Computed values

rhombohedral ordered Ga0.2Al0.8Sb (R3m), Hg on the Al site (HgAl) (site 4 of 4), 1-in-16 replacement
functional: GGA-PBE
remark: doubtful: the moment doesn't fit the electron count, so bands are partly filled on this k-mesh
net spin moment of the cell: 0.527 μB
largest spin moment on one atom: 0.048 μB

monoclinic ordered Ta0.5Nb0.5WSe1.5S2.5 (Pm)
functional: LDA
theoretical band gap: 0.0 eV

tetragonal PbSnO2 (P4mm), sheet, thickness of 4 layers
functional: LDA
remark: doubtful
work function: 2.6 eV

triclinic Ga4Sc3AlO12 (P1)
functional: MACE-MPA-0 (machine-learned potential)
transverse speed of sound in a polycrystal: 3.575 km/s
elastic Debye temperature: 525.3 K

orthorhombic CsBC7 (Amm2), neutral B vacancy (VB), periodic cell with 36 atoms
functional: PW91
net spin moment of the cell: 1 μB
largest spin moment on one atom: 0.453 μB

CaCdCl4 (C2/m), sheet, 2 layers
functional: HSE06@PBE
electron affinity: 3.7 eV

rhombohedral RuNi (R-3m), (11-20) face, 7.9 Å thick
functional: GGA-PBE
work function: 4.5 eV

NbMoS2Se2 (P3m1), neutral Nb vacancy, 24-atom cell
functional: r²SCAN+D3(BJ)
mean outward shift of the defect site's first shell of neighbours: 0.048 Å
largest shift of a host atom: 0.168 Å

tetragonal ordered Zn0.5Cd0.5O (P4/mmm), (110) face, 11.5 Å thick
functional: PBEsol+D4
density of states within about 0.2 eV of the Fermi level: 0.041 states/eV per atom

hexagonal ordered Ta0.2Nb0.8N (P-6m2), neutral Ta vacancy (VTa), periodic cell with 40 atoms
functional: rev-vdW-DF2
density of states within about 0.4 eV of the Fermi level: 0.226 states/eV per atom

SrCu2Sb2 (P4/nmm), neutral Cu vacancy (4-fold site), 30-atom cell
functional: rSCAN
density of states within about 0.4 eV of the Fermi level: 0.297 states/eV per atom

orthorhombic ordered Ge0.5Si0.5O2 (Cmmm), neutral O self-interstitial (O_i), 24-atom supercell at +2% (001) epitaxial strain, {001} in tetragonal indexing
functional: PBEsol+D3
theoretical widest gap near the Fermi level: 2.504 eV
theoretical gap between filled and empty levels: 2.504 eV

rhombohedral ordered In0.5Al0.5P0.5As0.5 (R3m), (11-20) face, 8.2 Å thick
functional: GGA-PBEsol
ionization energy: 5.4 eV

trigonal IrCo2 (P-3m1), Ni on the Ir site (NiIr), doped with 12.5% nickel and biaxially strained by -0.8% in the (0001) plane
functional: GGA-PBEsol
lattice constant a: 2.589 Å
lattice constant c: 12.14 Å
mean distance from the doped site to its 12 nearest neighbours: 2.605 Å
change in volume per atom: -0.444 %

orthorhombic Hf3VSi4Ge4 (C222)
functional: GGA-PBE
density of states within about 0.4 eV of the Fermi level: 0.305 states/eV per atom

Ru, (111) film, about 11 Å thick, with Au for the outermost Ru
functional: GGA-PBEsol
mean distance to the nearest neighbour: 2.632 Å
height between the outermost atoms: 9.125 Å
distance from a replaced site to the nearest atom of the rest of the film: 2.897 Å

monoclinic CoMoGe2 (P21), (100) face, 4.8 Å thick
functional: GGA-PBE
work function: 4.7 eV

rhombohedral ordered MgS0.5Se0.5 (R-3m), (11-20) face, 7.5 Å thick
functional: GGA-PBEsol
mean distance to the nearest neighbour: 2.498 Å
distance between the film's outermost nuclei: 6.152 Å
shortest distance between two atoms: 2.430 Å

TiSiO4 (Cmmm), (010) surface, 9.6 Å film
functional: GGA-PBE
electron affinity: 6.8 eV

trigonal Cd3Hg3SSe5 (P3m1), neutral S-on-Se antisite (SSe) (site 1 of 5), 36-atom cell, μ_i = μ_i(pure element)
functional: LDA
remark: doubtful: it includes the strain energy of another functional's geometry
defect formation energy: -0.1 eV

triclinic MnBi2Se4 (P-1)
functional: GGA-PBEsol
remark: not the ground state
largest spin moment on one atom: 4.137 μB
observed: MnBi2Se4 (C2/m): ordered moment = 3.45 μB (single crystal, for Mn, 4.2 K, single-crystal neutron diffraction)

monoclinic Ca4GeN4 (P21/c), Pb on the Ge site (PbGe), 1-in-4 replacement
functional: HSE
theoretical widest gap near the Fermi level: 2.253 eV
theoretical gap between filled and empty levels: 2.253 eV

monoclinic LuTaO4 (Pc), (010) face, 15.1 Å thick
functional: r²SCAN
electron affinity: 3.5 eV

orthorhombic ordered Mg0.625Zn0.375 (Amm2)
functional: GGA-PBE
energy of formation: 0.0 eV/atom

8H-ZnS (P63mc), Cl substituting for S (site 1 of 4), 1 in 24
functional: SevenNet-0 (machine-learned potential)
substitution energy: 0.2 eV

trigonal CoPdNi (P3m1), (11-20) face, 5.2 Å thick
functional: vdW-DF2
remark: doubtful: it includes the strain energy of another functional's geometry
surface energy: 1.4 J/m2

ScBSe3 (I-4m2), Si substituting for B, under -1.5% of biaxial strain in the (001) plane (on the ordered crystal's own axes), 1 in 5
functional: GGA-PBE
substitution energy: -1.3 eV

beta-Sn (I41/amd), (110) surface, 4.1 Å film
functional: LDA
work function: 4.7 eV
observed: Sn (I41/amd): work function = 4.38 eV (average of many determinations)

orthorhombic YScInN3 (Imm2), (010) face, 9.5 Å thick
functional: r²SCAN+D3(BJ)-ATM
ionization energy: 3.9 eV

monoclinic ordered Cd0.8Hg0.2Te0.4Se0.6 (Cm)
functional: r²SCAN
mean electron mass: 0.06 m_e

orthorhombic ThOs2B2 (Fddd), Ir on the Os site (IrOs), Ir doping level: 25%
functional: LDA
density of states within about 0.4 eV of the Fermi level: 0.437 states/eV per atom

tetragonal AgBiOTe (P4/nmm), (100) face, 8.1 Å thick
functional: GGA-PBEsol
theoretical smallest direct gap: 0.292 eV